According to r2SCAN+D3(BJ)-ATM, 2H delafossite CuAlO₂ has a lowest optical phonon frequency at Γ (imaginary shown as negative) of 76.21 cm^-1, an average high-frequency dielectric constant of 5.270, a long-wavelength index of refraction (isotropic average) of 2.296 and a birefringence Δn (ne − no) of -0.364. Experiment gives CuAlO2 (R-3m) an electronic permittivity of 5.1 (single crystal, in the basal plane, fit to refractive-index dispersion from interference fringes).
At the DFT-HSE06 level, SrMgAl₃ (space group I4̄m2) shows an incompressibility of 51 GPa.
At the BEEF-vdW level, NiIn₆ (space group P4/mmm) shows a ΔHf of 0.01 eV per atom.
According to DFT-HSE06, Pd₆CuAu₂Zn₃ (space group Cmmm) (remark: without LO-TO splitting) has a top zone-centre optical mode of 215 cm^-1.
At the SevenNet-0 (machine-learned potential) level, Mg₂La₂Ag₃AuIn₂ (space group C2) shows a ΔHf of -0.39 eV per atom.
At the DFT-PBEsol level, Na₂YBiTe₄ (space group P2/m) (remark: doubtful) shows a conduction-band effective mass of 0.19 mₑ.
At the DFT-r2SCAN level, ZnSiO₃ (space group Amm2) shows a conduction-band effective mass of 0.43 mₑ.
At the DFT-r2SCAN level, half-Heusler AuCaBi shows a ΔHf of -0.81 eV per atom.
According to DFT-r2SCAN, NaBaSF (space group P4/nmm) (+1.2% uniaxial deformation along [001]) has a mean lateral strain ε_lat of -0.348 %.
At the MACE-MPA-0 (machine-learned potential) level, ScInS₂ (space group P6₃/mmc) shows a ΔHf of -1.31 eV per atom.
At the DFT-HSE06 level, LiLa₂RuO₆ (space group C2/m) (remark: not the ground state) shows a lowest optical phonon frequency at Γ (imaginary shown as negative) of 86.90 cm^-1.
At the rVV10 level, RuSe₂ (space group C2/m) (remark: doubtful: the gap is so narrow that the bands may be crossed or inverted) shows a theoretical E_gap of 0.05 eV. Measurements on RuSe2 (Pa-3) find a band gap of 0.9 eV.